First-principles data

formula  symmetry  case  experiment  theory  result
tetragonal Ca2O6PbRu  P4/mmm, no. 123  -  -  PBEsol  density 6.023 g/cm³; mean distance to the nearest neighbour 2.131 Å; lattice constant a 4.036 Å; lattice constant c 8.199 Å; mean distance from the Ca site to its 12 nearest neighbours 2.872 Å
orthorhombic Si6TaTi2  C222, no. 21  -  -  r2SCAN  density 5.811 g/cm³; mean distance to the nearest neighbour 2.557 Å; lattice constant a 4.739 Å; lattice constant b 8.177 Å; lattice constant c 6.565 Å; mean distance from the Si site to its first shell of neighbours 2.778 Å
hexagonal Hf3Si2  P63/mmc, no. 194  -  Hf3Si2 (U3Si2 type, P4/mbm): density = 10.92 g/cm³  PBE  density 9.061 g/cm³; mean distance to the nearest neighbour 2.601 Å; lattice constant a 3.704 Å; lattice constant c 18.25 Å; mean distance from the Si site to its 6 nearest neighbours 2.621 Å
cubic Al4PrY  F-43m, no. 216  ε_biax = -2% in the (001) plane  -  PBE  density 4.608 g/cm³; mean distance to the nearest neighbour 2.914 Å; shortest distance from Al to its first shell of neighbours 2.752 Å; longest distance from Al to its first shell of neighbours 2.804 Å; strain normal to the (001) plane 1.012 %
ZrAs  Fm-3m  +0.5% biaxial strain in the (001) plane  -  PBE  density 6.715 g/cm³; mean distance to the nearest neighbour 2.727 Å; shortest distance from Zr to its first shell of neighbours 2.727 Å; longest distance from Zr to its first shell of neighbours 2.745 Å; strain normal to the (001) plane -0.146 %
cubic AlCs2I6K  Fm-3m, no. 225  -  -  r2SCAN  density 3.991 g/cm³; mean distance to the nearest neighbour 3.135 Å; lattice constant a 12.21 Å; mean distance from the Al site to its 6 nearest neighbours 2.766 Å
rhombohedral Ba2N  R-3m, no. 166  -  a = 4.029, c = 22.425 Å (293 K, diffraction)  PBE  density 4.473 g/cm³; mean distance to the nearest neighbour 2.771 Å; lattice constant a 4.039 Å; lattice constant c 22.76 Å; mean distance from the Ba site to its 3 nearest neighbours 2.771 Å
w-AlN  -  -  density = 3.3 g/cm³ (wurtzite, 298 K), a = 3.11, c = 4.98 Å (2H)  LDA  density 3.313 g/cm³; mean distance to the nearest neighbour 1.880 Å; lattice constant a 3.095 Å; lattice constant c 4.953 Å; mean distance from the Al site to its 4 nearest neighbours 1.883 Å
rhombohedral OSn3  R-3c, no. 167  -  -  PBE  density 6.773 g/cm³; mean distance to the nearest neighbour 2.494 Å; lattice constant a 5.788 Å; lattice constant c 18.86 Å; mean distance from the Sn site to its 2 nearest neighbours 2.494 Å
cubic FeScTe3  Pm-3m, no. 221  -  -  PBE  density 5.994 g/cm³; mean distance to the nearest neighbour 2.770 Å; lattice constant a 5.117 Å; mean distance from the Sc site to its 12 nearest neighbours 3.618 Å
tetragonal FeMn2Pd  P4/mmm, no. 123  -  -  PBEsol  density 9.031 g/cm³; mean distance to the nearest neighbour 2.492 Å; lattice constant a 2.892 Å; lattice constant c 5.983 Å; mean distance from the Pd site to its 8 nearest neighbours 2.626 Å
orthorhombic O5TiW  Amm2, no. 38  -  -  PBEsol  density 5.744 g/cm³; mean distance to the nearest neighbour 1.877 Å; lattice constant a 3.753 Å; lattice constant b 3.790 Å; lattice constant c 12.67 Å; mean distance from the Ti site to its 5 nearest neighbours 1.932 Å
cubic HfO6Pb2Sn  Fm-3m, no. 225  -  -  PBE  density 9.482 g/cm³; mean distance to the nearest neighbour 2.237 Å; lattice constant a 8.271 Å; mean distance from the Hf site to its 6 nearest neighbours 2.071 Å
orthorhombic CaISbSr  Pmmm, no. 47  -  -  PBEsol  density 4.539 g/cm³; mean distance to the nearest neighbour 3.165 Å; lattice constant a 4.632 Å; lattice constant b 4.697 Å; lattice constant c 6.330 Å; mean distance from the Sb site to its 4 nearest neighbours 3.231 Å
trigonal ordered In0.5Ga0.5P  P3m1, no. 156  -  -  PBE  density 4.333 g/cm³; mean distance to the nearest neighbour 2.437 Å; lattice constant a 4.042 Å; lattice constant c 6.676 Å; mean distance from the P site to its 4 nearest neighbours 2.486 Å
Ba2RuTaO6  Fm-3m  +1% uniaxial strain along [001]  -  PBEsol  density 8.267 g/cm³; mean distance to the nearest neighbour 2.166 Å; shortest distance from Ru to its first shell of neighbours 2.027 Å; longest distance from Ru to its first shell of neighbours 2.057 Å; mean transverse strain -0.230 %
tetragonal As2Ni2Sr  P4/nmm, no. 129  -  -  PBEsol  density 7.016 g/cm³; mean distance to the nearest neighbour 2.559 Å; lattice constant a 4.180 Å; lattice constant c 9.614 Å; mean distance from the Ni site to its first shell of neighbours 2.408 Å
antiperovskite INa3O  -  ε_biax = +2.4% in the (001) plane  -  PBE  density 3.199 g/cm³; mean distance to the nearest neighbour 2.578 Å; shortest distance from Na to its first shell of neighbours 2.336 Å; longest distance from Na to its first shell of neighbours 2.426 Å; strain normal to the (001) plane -1.422 %
L12 Fe3Ge  -  uniaxially strained by -0.5% along [110]  -  PBEsol  density 8.583 g/cm³; mean distance to the nearest neighbour 2.531 Å; shortest distance from Fe to its first shell of neighbours 2.531 Å; longest distance from Fe to its first shell of neighbours 2.545 Å; mean transverse strain 0.170 %
tetragonal Ag2BCuN2  I4/mmm, no. 139  -  -  PBEsol  density 6.672 g/cm³; mean distance to the nearest neighbour 1.911 Å; lattice constant a 4.005 Å; lattice constant c 9.870 Å; mean distance from the Cu site to its 20 nearest neighbours 3.093 Å
tetragonal CoCu3MnPd3  P-4m2, no. 115  -  -  PBE  density 9.529 g/cm³; mean distance to the nearest neighbour 2.623 Å; lattice constant a 3.800 Å; lattice constant c 7.528 Å; mean distance from the Cu site to its 12 nearest neighbours 2.663 Å
rhombohedral B2InN3  R32, no. 155  -  -  r2SCAN+D3(BJ)  density 3.528 g/cm³; mean distance to the nearest neighbour 1.564 Å; lattice constant a 4.425 Å; mean distance from the In site to its 3 nearest neighbours 2.145 Å
tetragonal Al2BaO6Ti  P4/mmm, no. 123  -  -  r2SCAN  density 5.420 g/cm³; mean distance to the nearest neighbour 1.981 Å; lattice constant a 3.727 Å; lattice constant c 7.392 Å; mean distance from the Ba site to its 12 nearest neighbours 2.773 Å
rhombohedral O6Pd3Te  R3, no. 146  -  -  PBEsol  density 7.394 g/cm³; mean distance to the nearest neighbour 2.043 Å; lattice constant a 5.285 Å; lattice constant c 15.12 Å; mean distance from the Pd site to its 6 nearest neighbours 2.142 Å
ZrSiO4  P21212  -  ZrSiO4 (phase not stated): density = 4.56 g/cm³ (theoretical density)  r2SCAN  density 5.044 g/cm³; mean distance to the nearest neighbour 1.810 Å; lattice constant a 4.502 Å; lattice constant b 4.955 Å; lattice constant c 5.409 Å; mean distance from the Si site to its 6 nearest neighbours 1.853 Å
trigonal Au3Bi2PS6  P-3m1, no. 164  -  -  PBE  density 8.287 g/cm³; mean distance to the nearest neighbour 2.712 Å; lattice constant a 3.914 Å; lattice constant c 18.61 Å; mean distance from the Au site to its 6 nearest neighbours 2.716 Å
cubic ClO4Rb  F-43m, no. 216  ε_biax = +2.4% in the (001) plane  unstrained ClO4Rb (Pnma): density = 3.01 g/cm³  PBE  density 2.484 g/cm³; mean distance to the nearest neighbour 1.764 Å; shortest distance from Cl to its first shell of neighbours 1.471 Å; longest distance from Cl to its first shell of neighbours 1.471 Å; strain normal to the (001) plane -1.784 %
tetragonal In4N5Y  I4/m, no. 87  -  -  r2SCAN  density 7.842 g/cm³; mean distance to the nearest neighbour 2.289 Å; lattice constant a 7.404 Å; lattice constant c 4.776 Å; mean distance from the In site to its 6 nearest neighbours 2.348 Å
hexagonal BaS3Sn  P63/mmc, no. 194  -  BaS3Sn (monoclinic): density = 4.14 g/cm³ (experimental)  PBEsol  density 4.652 g/cm³; mean distance to the nearest neighbour 2.718 Å; lattice constant a 6.825 Å; lattice constant c 6.234 Å; mean distance from the Sn site to its 6 nearest neighbours 2.545 Å
rhombohedral Al7As5PSb  R3m, no. 160  -  -  PBEsol  density 3.629 g/cm³; mean distance to the nearest neighbour 2.455 Å; lattice constant a 4.043 Å; lattice constant c 69.44 Å; mean distance from the Al site to its 4 nearest neighbours 2.479 Å
trigonal Cr5N12Ta5  P321, no. 150  -  -  PBEsol  density 10.25 g/cm³; mean distance to the nearest neighbour 2.036 Å; lattice constant a 4.983 Å; lattice constant c 10.04 Å; mean distance from the Cr site to its 6 nearest neighbours 2.033 Å
cubic Pt7Sb  Fm-3m, no. 225  -  -  PBE  density 19.01 g/cm³; mean distance to the nearest neighbour 2.842 Å; lattice constant a 8.040 Å; mean distance from the Sb site to its 12 nearest neighbours 2.842 Å